Calculated properties

AgGaP$_2$Se$_4$S$_2$ [#5]
functional: HSE06+D3(BJ)
electron effective mass: 0.25 m0

TaRhPt2 [P4/mmm]
functional: DFT-r2SCAN
e-ph resistivity at 300 K (I ∥ ab): 14.19 micro-ohm cm
e-ph resistivity at 300 K (I ∥ c): 9.874 micro-ohm cm
electron-phonon interaction constant lambda: 0.109
mean free path l$_e$ of conduction electrons at 300 K: 55.48 nm

zircon lutetium orthovanadate, +1% [110] uniaxial strain
functional: PET-MAD-S 1.6 (machine-learned potential)
cell volume per atom: 12.8 A^3/atom
experimental value: unstrained LuVO4 (I41/amd): volume = 12.80 Å³/atom (298 K, diffraction)

ordered In$_{0.5}$Ga$_{0.5}$S$_{0.5}$Se$_{0.5}$ [#186]
functional: rVV10
G$_H$: 14.73 GPa
Hill-averaged Young's modulus: 37.97 GPa
single-crystal elastic constant C11: 70.94 GPa
single-crystal elastic constant C12: 21.66 GPa
single-crystal elastic constant C13: 13.97 GPa

V$_7$Cr [#139], biaxially strained by +1.5% in the (001) plane
functional: PET-MAD-S 1.6 (machine-learned potential)
cell volume per atom: 13.3 A^3/atom

In$_2$Ga$_2$N$_3$As [#6]
functional: DFT-r2SCAN
mean Ga–neighbor distance (3 nearest neighbors): 2.016 Å

Ta$_2$Mo$_5$ [#139]
functional: PET-MAD-S 1.6 (machine-learned potential)
minimum optical phonon frequency ω$_{min}$ at the Γ point (imaginary modes negative): 74.76 1/cm

HgSb$_2$Se$_2$Cl$_2$ [#12]
functional: DFT-PBEsol
remark: without LO-TO splitting
highest optical phonon frequency at Γ: 201 1/cm